Simulation summary

[DFT-HSE06] rutile TiO2 (P42/mnm): calculated minimum vertical band gap = 3.317 eV; vs experimental value: smallest direct gap 3.2 eV (rutile)
[DFT-r2SCAN] BeZn2S2Se (P3m1), (11-20) slab, 3.7 Å thick: calculated minimum vertical band gap = 3.765 eV
[rSCAN] wurtzite AlAs: calculated minimum vertical band gap = 2.256 eV; vs experimental value: AlAs (F-43m): smallest direct gap 2.9 eV (300 K)
[RPBE] cubic BN, (110) slab, 19.1 Å thick: calculated minimum vertical band gap = 3.027 eV; vs experimental value: BN (hexagonal (layered), P63/mmc): smallest direct gap 6.42 eV (film, 300 K, photocurrent excitation spectroscopy)